When Sn4SeS3 (Pm) is calculated with rev-vdW-DF2, the average volume per atom is 24.9 Å3/atom.
When YCoIn5 (P4/mmm) is calculated with BLYP, the average volume per atom is 24.4 Å3/atom.
We ran GGA-PBEsol on monoclinic Pd4AgAu2 (#5) (Imm2 order) and found that its average volume per atom is 15.5 Å3/atom.
We ran GGA-PBEsol on tetragonal Na2MnSnSe4 (#82) (-2.4% uniaxial strain along [001]) and found that its average volume per atom is 27.9 Å3/atom.
We ran r²SCAN on monoclinic AlBPSb (#6) (-1% biaxial strain in the (001) plane) and found that its average volume per atom is 19.0 Å3/atom.
When CaCoPd2Ga4 (R-3m) is calculated with SevenNet-0 (machine-learned potential), the average volume per atom is 17.1 Å3/atom.
Experimentally, unstrained SiC (R3m) has a volume of 10.36 Å³/atom (diffraction). We ran Tersoff (force field) on 87R-SiC (#160) (-1.5% uniaxial strain along [1-100]) and found that its average volume per atom is 10.3 Å3/atom.
When tetragonal ordered W1.5Mo1.5Ni (#99) is calculated with LDA, the average volume per atom is 14.0 Å3/atom.
When orthorhombic BaNiSn2 (#63) is calculated with LDA, the average volume per atom is 24.6 Å3/atom.
We ran EAM (force field) on Fe5Co3NiPd (Cm) (+0.75% uniaxial strain along [010]) and found that its average volume per atom is 11.8 Å3/atom.
Measurements on NiAl (Pm-3m) find a volume of 11.96 Å³/atom (diffraction). We ran GGA-PBEsol on cubic NiAl (#198) and found that its average volume per atom is 12.0 Å3/atom.
We ran SevenNet-0 (machine-learned potential) on triclinic PdPt3Si4 (#2) (-3% uniaxial strain along [100]) and found that its average volume per atom is 15.2 Å3/atom.
When tetragonal ScIrCo2 (#123) is calculated with MACE-MPA-0 (machine-learned potential), the average volume per atom is 13.8 Å3/atom.
When rhombohedral TaWTi3C5 (#160) is calculated with PET-MAD-S 1.6 (machine-learned potential), the average volume per atom is 10.4 Å3/atom.
When orthorhombic GaSCl (#38) (+1.5% biaxial strain in the (001) plane) is calculated with HSE06+D3, the average volume per atom is 28.9 Å3/atom.
We ran GGA-PBEsol on orthorhombic ZrAgSn (#62) and found that its average volume per atom is 20.1 Å3/atom.
When orthorhombic KVHFCl2 (#47) is calculated with GGA-PBEsol, the average volume per atom is 18.8 Å3/atom.
We ran SOGGA11 on monoclinic Y2S2Se (#5) and found that its average volume per atom is 28.0 Å3/atom.
In the lab, LiNbS2 (P63/mmc) shows a volume of 15.49 Å³/atom (diffraction). We ran WC on hexagonal LiNbS2 (#187) and found that its average volume per atom is 15.9 Å3/atom.
When trigonal PbMnZnF6 (#149) is calculated with GGA-PBEsol, the average volume per atom is 14.8 Å3/atom.
When MgPd2Ga (Fm-3m) is calculated with PET-OMat-S (machine-learned potential), the average volume per atom is 15.4 Å3/atom.
When tetragonal TaTiAlMo5 (#107) is calculated with r²SCAN, the average volume per atom is 15.8 Å3/atom.
We ran HSE on orthorhombic Ag2SnS2Te (#36) (+1% uniaxial strain along [100]) and found that its average volume per atom is 27.6 Å3/atom.
When unstrained MnB4 (C2/m) is measured, the volume is 7.33 Å³/atom (diffraction). When orthorhombic MnB4 (#58) (+1.5% uniaxial strain along [100]) is calculated with PET-OMat-S (machine-learned potential), the average volume per atom is 7.2 Å3/atom.
When rhombohedral Rh3Cu2 (#166) is calculated with LDA, the average volume per atom is 12.5 Å3/atom.
We ran PET-OMat-S (machine-learned potential) on Cs2NaLi2Br5 (P-1) and found that its average volume per atom is 36.7 Å3/atom.
We ran LDA on tetragonal Mo2RhAl (#123) and found that its average volume per atom is 14.3 Å3/atom.
We ran HSE on MgVO2 (C2/m) and found that its average volume per atom is 9.6 Å3/atom.
We ran SCAN on WTi2S6 (P-31m) and found that its average volume per atom is 18.4 Å3/atom.
We ran r²SCAN on orthorhombic K2LiSb (#63) and found that its average volume per atom is 35.4 Å3/atom.
When monoclinic Co2Pt3Ni3 (#6) is calculated with PET-OMat-S (machine-learned potential), the average volume per atom is 12.8 Å3/atom.
When orthorhombic TaCo2Pd (#59) is calculated with PET-OMat-S (machine-learned potential), the average volume per atom is 13.3 Å3/atom.